Simulation summary

| compound | space group | case | functional | result | experiment |
|---|---|---|---|---|---|
| Mg2B2O5 | P-1 | - | DFT-r2SCAN | cell volume per atom 9.5 A^3/atom | volume 9.57 Å³/atom (diffraction) |
| GaFeTa<sub>4</sub> | P4/mcc | - | DFT-r2SCAN | highest magnetic moment on any atom 1.68 μ_B; μ<sub>0M</sub> 0.00 T; unsigned degree of spin polarisation at E<sub>F</sub> 0.00 %; energy advantage of parallel spin alignment over the best alternative arrangement -32 meV per magnetic atom | - |
| Au<sub>3</sub>Sr<sub>2</sub>Ba<sub>2</sub> | I2<sub>1</sub>3 | - | r2SCAN+rVV10 | formation enthalpy -0.66 eV per atom | - |
| AlGaMn | P4/nmm | - | DFT-r2SCAN | highest magnetic moment on any atom 2.58 μ_B; μ<sub>0M</sub> 0.00 T; unsigned degree of spin polarisation at E<sub>F</sub> 0.00 %; energy advantage of parallel spin alignment over the best alternative arrangement -25 meV per magnetic atom | - |
| NbGaO<sub>4</sub> | C2/m | - | DFT-r2SCAN | net magnetic moment μ 0.00 Bohr magnetons per atom | - |
| Co3Ge5Si | C2/m | (110) surface | DFT-r2SCAN | electron work function 4.54 eV | - |
| Ta<sub>2</sub>CuLiO<sub>6</sub>(10-10) | R3 | - | DFT-r2SCAN | surface energy γ 1.12 J/m² | - |
| AlNi<sub>3</sub>GdB(10-11) | P6/mmm | - | DFT-r2SCAN | surface energy γ 1.69 J/m² | - |